Calculated properties

[MACE-MPA-0 (machine-learned potential)] zinc blende CuCl, -1% uniaxial strain along [001] (remark: without LO-TO splitting): highest optical phonon frequency at Γ = 145 cm-1 [experiment: unstrained CuCl (F-43m): highest zone-centre phonon = 166 cm⁻¹ (4.2 K, inelastic neutron scattering)]
[PET-OMAD-S (machine-learned potential)] ordered Hf0.5Zr0.5Si2 [Pmma, No. 51], +0.5% biaxial strain in the (010) plane: V/N = 16.2 Å^3/atom